Computed values

At the GGA-PBEsol level, a (110) slab of BeFeNi₂ [P4/mmm] (7.2 Å slab) shows a density of states within about 0.2 eV of the Fermi energy of 0.777 states/eV per atom, a spin polarization near E_F of -44.96 % and a largest on-site spin moment of 2.932 μ_B.

According to GGA-PBE, GeBi₃SbSe₇ [P3m1] has a computed maximum gap around the Fermi energy of 0.311 eV and a computed ε(lowest unoccupied) − ε(highest occupied) of 0.311 eV.

According to DFT-LDA, a two-dimensional (2D) nanosheet of BN [P6̄m2] (1L) has an ionization potential of 6.09 eV.

According to GGA-PBEsol, δ-NbN has a volume per atom of 10.5 Å³ per atom. Experimentally, it has a volume of 10.47 Å³/atom (diffraction).

According to r²SCAN, a (0001) slab of D019 Mg₃Sn (10.3 Å slab) has a work function φ of 3.67 eV.

At the GGA-PBE level, a (112̄0) slab of Al₃Sb₂As [P3m1] (4.3 Å slab) shows a surface formation energy of 0.45 J m-2.

According to HSE06@PBE, a (0001) slab of InGaO₃ [R3̄] (18.6 Å slab) has an electron affinity (EA) of 3.89 eV.

At the HSEsol level, Mg₃Zn₂O₅ [C2/m] shows a computed maximum gap around the Fermi energy of 4.042 eV and a computed ε(lowest unoccupied) − ε(highest occupied) of 4.042 eV.

According to revPBE, a Sb substitutional on Ge in SiGe [R3̄m] (1 of 14 replaced) (remark: doubtful: it includes the strain energy of another functional's geometry) has a substitution energy of 1.02 eV.

According to GGA-PBEsol, a two-dimensional (2D) nanosheet of Ge₃H has a computed E_g of 0.48 eV.

According to r²SCAN, La₄HfZr₃O₁₄ [R3̄m] has a hole effective mass m_h* harmonically averaged over directions of 0.888 m_e, a G_H of 90.59 GPa, a VRH Young's modulus of 231.0 GPa, a highest Γ-point phonon frequency of the simulation cell of 748.1 cm-1, an E_mix (ref. La₂Zr₂O₇ and La₂Hf₂O₇, both Fd3̄m) of 0.104 meV per atom and a Hill-averaged Poisson ratio of 0.275.

According to HSE06@PBE, a (112̄0) slab of Li₂TaSbO₆ [R3̄] (10.4 Å slab) has an electron affinity (EA) of 4.46 eV.

According to PET-MAD-S 1.6 (machine-learned potential), a (001) slab of galena (PbS) (17.7 Å slab) has a surface formation energy of 0.17 J m-2.

According to HSEsol, a (112̄0) slab of NaBeAs [P6₃/mmc] (9.6 Å slab) has a computed lowest direct band-gap energy E_dir of 2.148 eV.

According to GGA-PBEsol, a Fe substitutional on Mn in CsRbMnF₆ [F4̄3m] (1 of 4 replaced) has a unit-cell parameter a of 8.684 Å, a mean distance between the dopant and its 6 nearest neighbours of 1.806 Å and a relative variation of the volume per atom of -0.243 %.

At the HSE06@PBE level, a two-dimensional (2D) nanosheet of WMoS₃Te [Pmn2₁] (1L) shows a computed E_g of 2.10 eV.

According to revPBE, a (110) slab of PtInGa [F4̄3m] (8.7 Å slab) has a work function φ of 4.02 eV.

At the GGA-PBE level, AuYSe₂ [P3m1] (remark: doubtful) shows a C44 of 14.51 GPa, a Hill-averaged Poisson ratio of 0.358, a polycrystalline P-wave velocity of 2.591 km s⁻¹, a S-wave velocity of the polycrystalline material of 1.219 km s⁻¹ and a Debye temperature from elastic wave velocities of 134.7 K.

At the GGA-PBE level, Sc₂AlInO₆ [R3] shows a heat of formation of -2.85 eV atom⁻¹.

At the WC level, a Ta substitutional on Zr in HfZrMo₄ [F4̄3m] (1 of 4 replaced) shows a density of states within about 0.4 eV of the Fermi energy of 0.591 states/eV per atom.

At the PBE0@PBE level, Na₃PSe₄ [P4̄2₁c] shows a computed lowest direct band-gap energy E_dir of 2.745 eV.

At the GFN1-xTB (tight binding) level, In4P2AsSb [P1] shows a volume per atom of 28.6 Å³ per atom.

At the r2SCAN+D3(BJ) level, Ga₃Sb₂P [Imm2] shows a heat of formation of -0.28 eV atom⁻¹.

According to MACE-MPA-0 (machine-learned potential), NiZnS₄ [P2₁/c] has a K_0 of 78 GPa.